Task: estimate the MACE-MPA-0 (machine-learned potential) result for ZrTaNb5N7 [Cm].
Answer: shear modulus (Hill average) 75.29 GPa, Young's modulus (Hill average) 208.1 GPa, Poisson's ratio (Hill average) 0.382, longitudinal speed of sound in a polycrystal 6.703 km/s, transverse speed of sound in a polycrystal 2.932 km/s and elastic Debye temperature 439.2 K

Q: What does GGA-PBEsol give for Ni2 Pd1 Pt1 [Pmm2] (at the lattice parameters of FePtNi2)?
A: The density of states within about 0.2 eV of the Fermi level is 1.641 states/eV per atom, the mean Fermi velocity is 2.075 10⁵ m/s, the spin polarisation near the Fermi level is -63.70 % and the largest spin moment on one atom is 0.751 μB.

Task: estimate the SevenNet-0 (machine-learned potential) result for Hg1 O3 Ta1 [Pm-3m].
Answer: longitudinal speed of sound in a polycrystal 4.846 km/s, transverse speed of sound in a polycrystal 2.368 km/s and elastic Debye temperature 336.3 K

Task: estimate the PET-OMAD-S (machine-learned potential) result for As1 Ga3 P2 [P-4m2] (+2.25% [100] uniaxial strain).
Answer: energy relative to the unstrained cell 3.602 meV/atom and uniaxial stress, positive in tension 2.408 GPa

Q: What does TPSS give for As1 Bi1 Ga3 P1 [Imm2] (at the lattice parameters of In3PAsBi)?
A: The calculated band gap is 0.00 eV.

Task: estimate the optB88-vdW result for β-Ge3N4 [P6_3/m] (uniaxially strained by +1.5% along [1-100], zero transverse strain).
Answer: calculated smallest direct gap 1.945 eV

Task: estimate the GGA-PBEsol result for WO3 [P4/nmm].
Answer: energy relative to the Pm-3m structure -19.24 meV/atom

Task: estimate the rigid-ion Morse (force field) result for Fe3AlO6 [R3] (-1.6% uniaxial strain along [0001]).
Answer: volume 9.1 Å³/atom

Q: What does PBE+D3(BJ) give for Ag1 Br1 Cu1 I1 [R3m]?
A: The hole mass (harmonic mean over directions) is 0.553 m_e.

Task: estimate the SevenNet-l3i5+D3(BJ) (machine-learned potential) result for defect chalcopyrite CdGa2Se4 [I-4] (+1% biaxial strain in the (110) plane).
Answer: volume 25.9 Å³/atom
In the lab, unstrained CdGa2Se4 (I-4) shows a volume of 25.28 Å³/atom (diffraction).

Task: estimate the GGA-PBEsol result for La1 Rh3 Si2 [P6/mmm].
Answer: lowest optical phonon at the zone centre (negative if imaginary) 61.26 cm⁻¹

Q: What does r²SCAN give for B2 RuAl (under 6 GPa)?
A: The volume is 12.9 Å³/atom.
In the lab, RuAl (Pm-3m) at ambient pressure shows a volume of 13.39 Å³/atom (diffraction).

Q: What does GGA-PBEsol give for wurtzite CuCl [P63mc]?
A: The calculated smallest direct gap is 0.430 eV.
Experiment gives CuCl (F-43m) an optical gap of 3.2 eV (Z3 exciton absorption).

Task: estimate the PBE+D3(BJ) result for Bi2 Se1 Te2 [C2/m] (remark: doubtful: the gap is so narrow that the bands may be crossed or inverted).
Answer: calculated smallest direct gap 0.133 eV
Experimentally, Bi2 Se1 Te2 (R-3m) has a band gap of 0.3 eV (n-type).

Q: What does PET-OMAD-S (machine-learned potential) give for Al2 Pd1 [Fm-3m]?
A: The bulk modulus is 122 GPa.

Task: estimate the GLLB-SC result for ordered Cd0.75Zn0.25Te [Cm] (-3% (001) biaxial strain).
Answer: hole mass (harmonic mean over directions) 0.256 m_e